{"formula": "AsBr4Cs", "sg": "Cmmm", "xc": "LDA", "average volume per atom [A^3/atom]": 37.7}
{"formula": "double perovskite Ba2NiMoO6", "sg": "Fm-3m", "xc": "PBE", "remark": "not the ground state", "average volume per atom [A^3/atom]": 13.3, "observed": "volume 13.03 Å³/atom (diffraction)"}
{"formula": "Fe2Ni2PdPt3", "sg": "Pmm2", "xc": "EAM (force field)", "average volume per atom [A^3/atom]": 12.8}
{"formula": "ordered Ga0.6Al0.4Sb", "sg": "Imm2", "xc": "PET-MAD-S 1.6 (machine-learned potential)", "average volume per atom [A^3/atom]": 29.2}
{"formula": "InAs", "sg": "F-43m", "case": "at 3 GPa", "xc": "PET-MAD-S 1.6 (machine-learned potential)", "average volume per atom [A^3/atom]": 27.1, "observed": "InAs (F-43m) at ambient pressure: volume 27.79 Å³/atom (diffraction)"}
{"formula": "γ-alane", "xc": "vdW-DF", "average volume per atom [A^3/atom]": 10.1, "observed": "volume 9.52 Å³/atom (293 K, diffraction)"}
{"formula": "HgSeTe5Zn5", "sg": "P3m1", "xc": "PET-MAD-S 1.6 (machine-learned potential)", "average volume per atom [A^3/atom]": 28.6}
{"formula": "HfZrBr3Cl3", "sg": "P31m", "case": "at 1.5 GPa", "xc": "LDA", "average volume per atom [A^3/atom]": 24.4}
{"formula": "face-centered cubic ruthenium", "xc": "PBE", "average volume per atom [A^3/atom]": 13.9, "observed": "Ru (P63/mmc): volume 13.57 Å³/atom (diffraction)"}
{"formula": "Zn5Se4Te", "sg": "Imm2", "xc": "optB88-vdW", "average volume per atom [A^3/atom]": 25.0}
{"formula": "AlBiLa2O6", "sg": "P4/mmm", "xc": "MACE-MPA-0 (machine-learned potential)", "average volume per atom [A^3/atom]": 14.2}
{"formula": "silicon carbide", "sg": "P6_3/mmc", "case": "P = 10 GPa", "xc": "PBEsol", "average volume per atom [A^3/atom]": 8.1, "observed": "SiC (R3m) at ambient pressure: volume 10.34 Å³/atom (diffraction)"}
{"formula": "Sc4In3N7", "sg": "R-3m", "case": "R-3m order with 43% unlike pairs", "xc": "WC", "average volume per atom [A^3/atom]": 11.9}
{"formula": "ordered Cd0.75Hg0.25S", "sg": "Cm", "xc": "PET-OMat-S+D3(BJ) (machine-learned potential)", "average volume per atom [A^3/atom]": 25.4}
{"formula": "ordered Hf0.5Ti0.5", "sg": "Cmmm", "xc": "MS2", "average volume per atom [A^3/atom]": 19.2}
{"formula": "ordered HgTe0.25Se0.75", "sg": "P-43m", "xc": "PBEsol+D3(BJ)", "average volume per atom [A^3/atom]": 29.4}